Computed values

AM05 gives Cs2In2(Te4O10)(TeO3)2 [P-1] a lattice constant a of 5.824 angstrom, a cell length b of 7.980 angstrom, a lattice parameter c of 11.247 angstrom, a lattice angle α of 78.26 degrees, a β of 89.90 degrees and an interaxial angle gamma of 72.41 degrees. r2SCAN meta-GGA predicts that zinc-blende ZnS [F-43m] has a lattice constant a of 5.391 angstrom. Experiment gives it a = 5.4 Å (sphalerite). r2SCAN+D4 gives half-Heusler BiGdPd a lattice constant a of 6.707 angstrom. Measurements on BiGdPd (F-43m) find a = 6.68 Å (single crystal, XRD on crystal facets). BLYP predicts that Cs4GeP4Se12 [Pca2_1] (remark: it relaxed far from the starting structure) has a lattice constant a of 16.072 angstrom, a cell length b of 8.292 angstrom and a lattice parameter c of 26.317 angstrom. When it is measured, a = 14.327, b = 7.62, c = 24.63 Å (293 K, diffraction, on the paper's own axes). r2SCAN meta-GGA gives tetragonal cerium(III) vanadate [I4_1/amd] a lattice constant a of 7.387 angstrom and a lattice parameter c of 6.464 angstrom. Experimentally, it has a = 7.4, c = 6.497 Å (diffraction). r2SCAN+D4 gives PtSe2 [P-3m1] a lattice constant a of 3.725 angstrom and a lattice parameter c of 5.384 angstrom. When it is measured, a = 3.72, c = 5.06 Å (CdI2 type (C6)). DFT (PBE) gives GaInO3 II a lattice constant a of 3.365 angstrom and a lattice parameter c of 12.209 angstrom. In the lab, GaInO3 (P63/mmc) shows a = 3.31, c = 12.039 Å (diffraction). vdW-DF-cx predicts that wurtzite InN [P63mc] has a lattice constant a of 3.544 angstrom and a lattice parameter c of 5.730 angstrom. In experiments on it, a = 3.533, c = 5.693 Å (hexagonal). SCAN gives delafossite CuGaO2 [R-3m] a lattice constant a of 2.969 angstrom and a lattice parameter c of 17.119 angstrom. In experiments on CuGaO2 (R-3m), a = 2.97, c = 17.17 Å (3-layer polytype, powder). optB86b-vdW predicts that the cesium yttrium mercury selenide CsYHgSe3 [Cmcm] has a lattice constant a of 4.237 angstrom, a cell length b of 15.823 angstrom and a lattice parameter c of 11.017 angstrom. Measurements on it find a = 4.223, b = 15.839, c = 10.997 Å (153 K, diffraction, on the paper's own axes). r2SCAN+D3 gives LiSn2As2 [R-3m] a lattice constant a of 3.978 angstrom and a lattice parameter c of 25.234 angstrom. optB88-vdW gives the cerium ruthenium phosphide CeRu4P12 [Im-3] a lattice constant a of 8.122 angstrom. Measurements on it find a = 8.038 Å (X-ray diffraction). HSE06 hybrid DFT gives yttrium nickel borocarbide (YNi2B2C) [I4/mmm] a lattice constant a of 3.544 angstrom and a lattice parameter c of 10.163 angstrom. As measured, YNi2B2C (I4/mmm) has a = 3.526 Å (diffraction). revPBE gives SrZrO3 [Pnma] a lattice constant a of 5.913 angstrom, a cell length b of 8.308 angstrom and a lattice parameter c of 5.860 angstrom. In experiments on it, a = 5.811, b = 8.196, c = 5.791 Å (diffraction, on the paper's own axes). HSE06+D3 predicts that monoclinic lanthanum dititanate has a lattice constant a of 7.711 angstrom, a cell length b of 5.489 angstrom, a lattice parameter c of 12.901 angstrom and a β of 98.62 degrees. In the lab, La2Ti2O7 (P21) shows a = 7.809, b = 5.546, c = 13.014 Å (powder diffraction, on the paper's own axes). PBE+D3 predicts that EuKPSe4 [P2_1/m] has a lattice constant a of 6.706 angstrom, a cell length b of 6.839 angstrom, a lattice parameter c of 8.957 angstrom and a β of 108.38 degrees. In the lab, it shows a = 6.847, b = 6.952, c = 9.044 Å (crystal structure refinement, on the paper's own axes). r2SCAN meta-GGA gives Br9Rb3Sb2 [P-3m1] a lattice constant a of 7.871 angstrom and a lattice parameter c of 9.700 angstrom. In the lab, it shows a = 7.939, c = 9.718 Å (diffraction). revTPSS gives Ga3Ge2O10Pr3S3 [P-62c] a lattice constant a of 10.123 angstrom and a lattice parameter c of 7.419 angstrom. r2SCAN+rVV10 predicts that VCo3 [P63/mmc] has a lattice constant a of 4.961 angstrom and a lattice parameter c of 12.097 angstrom. Experiment gives it a = 5.032, c = 12.27 Å (diffraction). r2SCAN+D4 gives the potassium gadolinium fluoride K3GdF6 [P2_1/c] a lattice constant a of 6.318 angstrom, a cell length b of 6.601 angstrom, a lattice parameter c of 10.815 angstrom and a β of 123.96 degrees. In experiments on it, a = 6.376, b = 6.592 Å (single crystal, single-crystal X-ray diffraction, on the paper's own axes). BLYP predicts that cubic Laves phase Al2Lu [Fd-3m] has a lattice constant a of 7.823 angstrom. As measured, it has a = 7.742 Å (powder XRD). HSE06 hybrid DFT predicts that antimony sulfide bromide (SbSBr) [Pnma] has a lattice constant a of 8.562 angstrom, a cell length b of 3.961 angstrom and a lattice parameter c of 10.553 angstrom. When it is measured, a = 8.178, b = 3.934, c = 9.7 Å (diffraction, on the paper's own axes). B3LYP gives D023 hafnium trialuminide [I4/mmm] a lattice constant a of 4.008 angstrom and a lattice parameter c of 17.279 angstrom. Experimentally, HfAl3 (I4/mmm) has a = 3.989, c = 17.156 Å (ZrAl3 type). rVV10 predicts that orthorhombic BaI2 [Pnma] has a lattice constant a of 8.930 angstrom, a cell length b of 5.310 angstrom and a lattice parameter c of 10.774 angstrom. Experiment gives BaI2 (Pnma) a = 8.922, b = 5.304, c = 10.695 Å (quoted from Brackett et al., on the paper's own axes).